Calculated properties

1. KFeS2 (C2/c): r²SCAN net magnetization 0.00 μ_B/atom
2. Li2MgNi3N3 (P-62m): r²SCAN maximum on-site magnetic moment 0.55 μB, saturation magnetization 0.00 T, Fermi-level spin polarization magnitude 0.0 %, FM stabilisation energy against the most favourable competing order -24 meV per magnetic atom
3. YbRhIn4 (No. 51): the free ion's multiplets μ_eff (free f ion, 300 K) 0.00 μB
4. Ti2BC (No. 63): PBEsol, fully quasi-harmonic mean linear thermal expansion coefficient at 300 K (full QHA, PBEsol) 5.8 10⁻⁶/K
5. HfTi2Os3 (No. 123): r²SCAN intrinsic resistivity at 300 K 4.8 μΩ cm
6. ThSnPo (No. 129): r2SCAN+rVV10 theoretical density 10.01 g/cc, formation energy with respect to competing phases 10 meV per atom, cohesive energy 5.03 eV/atom, total density of states (TDOS) at E_F 0.19 per eV per atom
7. half-Heusler LiMgBi (No. 216): HSE calculated band-gap energy 0.71 eV [experimental value: band gap 0.4 eV (antifluorite type)]
8. Cd2SbI (No. 115): r2SCAN+rVV10 m_h* along the heaviest direction 2.49 m_0, vertical energy spacing from the valence band edge to the next band below 0.00 eV, minimum energy separation to the next conduction band for states near the CBM 1.41 eV, minimum splitting between the top two valence bands near the VBM 0.00 eV, splitting between the spin-up and spin-down conduction band minima 0.00 eV, splitting between the spin-up and spin-down valence band maxima 0.00 eV
9. LiPtGa2 (No. 225): r²SCAN fraction of incident solar radiation absorbed by a flat surface 33 %, quasi-static Q_LSPR (−ε_1/ε_2) at 800 nm 1.32, reflectivity at 800 nm 76 %, visible light transmittance of a film 10 nm thick 42 %, ΔR between polarizations at 800 nm 0 points, ratio of the second-largest to the largest principal plasma energy 1
10. SnS (I41/amd): r2SCAN+rVV10 average volume per atom 23.9 Å^3/atom [experimental value: SnS (Pnma): volume 24.54 Å³/atom (diffraction)]
11. KAlH2F2 (No. 127): the Bethe-Salpeter equation (on r2SCAN's bands) Bethe-Salpeter binding energy E_b of the first singlet exciton 1.040 eV, singlet–triplet exchange splitting of the lowest exciton 484.7 meV
12. KBeCl3 (R32): HSE ΔH_f -1.78 eV/atom
13. BiSnTe (No. 156): r2SCAN+rVV10 theoretical density 8.06 g/cc, formation energy with respect to competing phases 181 meV per atom, cohesive energy 2.85 eV/atom, total density of states (TDOS) at E_F 0.57 per eV per atom
14. CuGaI4 (No. 50): HSE calculated band-gap energy 2.27 eV
15. Na2AlO2 (No. 166), wavelength: 633, thickness: 10: GGA-PBEsol ΔR between polarizations at 633 nm 75 points
16. 2H-BaNiO3 (No. 194): r2SCAN+U+rVV10 average volume per atom 13.0 Å^3/atom [experimental value: volume 13.20 Å³/atom (diffraction)]